Computed values

[LDA] monoclinic WMo₃TeS₇ [Pm] (remark: doubtful: it includes the strain energy of another functional's geometry): WMo₃Te₈–WMo₃S₈ mixing energy (Pm endmembers as reference) = -15.05 meV/atom
[HSE] PtSe2, neutral Pt vacancy in a sheet, 36-atom cell: valence band maximum below the vacuum level = 5.70 eV
[PBE+D3(BJ)] trigonal TaWS₂Se₂ [P3m1], point defect v_S⁰ (next to 3 W), 24-atom cell, from the pure elements: energy of formation = 3.97 eV
[GGA-PBEsol] Ge₂CrWTe₆, ultrathin sheet: largest on-site spin moment = 2.911 Bohr magnetons
[LDA] orthorhombic PtAgMg [Imma]: lattice parameter along the a axis = 5.467 Å, b-axis lattice constant = 5.151 Å, unit cell dimension c = 7.372 Å, crystallographic density D_x = 10.47 g/cm3, average nearest-neighbour interatomic distance = 2.744 Å, average bond length from Mg to its 16 closest atoms = 3.129 Å
[SevenNet-0+D3(BJ) (machine-learned potential)] tetragonal Mg₂SnSiN₄ [I4̄], point defect Bi_Mg (site 1 of 2), 1 in 8: substitution energy = 3.77 eV
[GGA-PBE] L12 Cu₃Au [Pm3̄m]: lattice parameter along the a axis = 3.795 Å, crystallographic density D_x = 11.77 g/cm3, average nearest-neighbour interatomic distance = 2.684 Å, minimum atomic pair distance r_min = 2.684 Å; vs observed: a = 3.75 Å (L1_2)
[HSE06@PBE] monoclinic zirconia [P2₁/c], (001) facet, 10.4 Å film: valence band maximum below the vacuum level = 8.25 eV
[LDA] rhombohedral MnNiTi₂O₆ [R3], point defect v_Ti⁰ (3-fold site), 40-atom cell, from the pure elements (remark: doubtful: it includes the strain energy of another functional's geometry): energy of formation = 7.16 eV
[HSE06@PBE] WMo3S8 [Pmm2], neutral S vacancy (site 2 of 4), 24-atom cell: calculated largest eigenvalue gap in the neighborhood of the Fermi level = 0.839 eV, calculated ε(lowest unoccupied) − ε(highest occupied) = 0.839 eV
[GGA-PBE] cubic Be₄TeO₇ [F4̄3m], point defect B_Be, 1 in 16 (remark: doubtful): substitution energy = 1.16 eV
[GGA-PBEsol] ZrN, (10-10) film, about 8 Å thick, with Mo for the outermost Zr: D(E) averaged from about 0.2 eV below to about 0.2 eV above E_F = 0.555 states/eV per atom, spin polarization around the Fermi energy = 5.17 %, largest on-site spin moment = 0.298 Bohr magnetons
[PET-MAD-S 1.6 (machine-learned potential)] trigonal Cu₂SSe [P3m1]: G_Hill = 22.03 GPa, E_Hill = 59.95 GPa, c11 = 107.9 GPa, c12 = 67.74 GPa, c13 = 36.04 GPa, c33 = 151.3 GPa
[SevenNet-0 (machine-learned potential)] monoclinic InGaO₃, (100) facet, 19.1 Å film: surface energy = 0.37 J/m²
[GGA-PBE] monoclinic FeNiGeSi [P2₁]: V/N = 12.0 Å3/atom
[MACE-MPA-0 (machine-learned potential)] cubic lithium oxide [Fm3̄m], (111) facet, 13.2 Å film: surface energy = 0.43 J/m²
[PET-OMAD-S (machine-learned potential)] tetragonal KNaH₂ [P4/mmm]: V/N = 18.3 Å3/atom
[LDA] cubic In₄SeS₃ [Pm3̄m]: bulk modulus K = 69 GPa
[PBE+D3(BJ)] triclinic InAl₂Sb₃ [P1], point defect Al_In⁰ (site 2 of 2), 24-atom cell, from the pure elements (remark: doubtful: it includes the strain energy of another functional's geometry): energy of formation = -0.06 eV
[CHGNet 0.3.0 (machine-learned potential)] PrRu3C2 [P6/mmm]: V/N = 13.1 Å3/atom
[GGA-PBEsol] Pb3S2Se [P-3m1], neutral Se vacancy, 24-atom cell, from the pure elements: energy of formation = 2.14 eV
[r²SCAN] orthorhombic InGaPAs [Pmm2]: G_Hill = 39.88 GPa, E_Hill = 100.8 GPa, ν (Hill average) = 0.263, speed of sound (longitudinal, polycrystalline) = 4.985 km s⁻¹, aggregate shear-wave velocity V_S = 2.825 km s⁻¹, θ_D^el = 323.7 K
[HSE] manganese aluminate spinel: calculated largest eigenvalue gap in the neighborhood of the Fermi level = 4.634 eV, calculated ε(lowest unoccupied) − ε(highest occupied) = 4.634 eV, largest on-site spin moment = 4.506 Bohr magnetons; vs observed: ordered moment 3.58 μB (spinel, for Mn, 4.2 K, tetrahedral site, inversion 0.042, not corrected for inversion, neutron diffraction)
[LDA] orthorhombic Ga₃PBi₂ [Imm2], (100) facet, 8.5 Å film (remark: doubtful: it includes the strain energy of another functional's geometry): surface energy = 0.54 J/m²
[GGA-PBEsol] orthorhombic NbW [Cmmm]: lattice parameter along the a axis = 3.195 Å, b-axis lattice constant = 4.524 Å, unit cell dimension c = 4.537 Å, crystallographic density D_x = 14.02 g/cm3, average nearest-neighbour interatomic distance = 2.769 Å, minimum atomic pair distance r_min = 2.769 Å
[r²SCAN] monoclinic Ta₂Nb₄AsP₅ [Cm], point defect v_Nb⁰ (site 4 of 4), 36-atom cell: average nearest-neighbor outward relaxation at the defect site = -0.038 Å, maximum host-atom displacement = 0.082 Å
[GGA-PBE] CaCl2-type titanium dioxide [Pnnm], point defect H_O, under -1.5% of biaxial strain in the (100) plane, 12.5% H: total spin magnetic moment of the cell = 0.966 Bohr magnetons, largest on-site spin moment = 0.267 Bohr magnetons
[HSE06@PBE] Zn2SSe [R3m], (11-20) surface, 3.9 Å film: valence band maximum below the vacuum level = 6.68 eV
[GGA-PBE] monoclinic Cd₂P₃I [C2/c], (001) facet, 7.4 Å film: valence band maximum below the vacuum level = 4.73 eV
[PBE0@PBE] fluorite cadmium fluoride: calculated direct band gap = 6.302 eV; vs observed: smallest direct gap 8.7 eV
[r2SCAN+D3(BJ)-ATM] trigonal GaAlInP₃ [P3m1], (112̄0) facet, 5.9 Å film: valence band maximum below the vacuum level = 5.68 eV
[GGA-PBEsol] tetragonal ZrCuSiAs [P4/nmm], point defect P_As, 1 in 8: substitution energy = -0.48 eV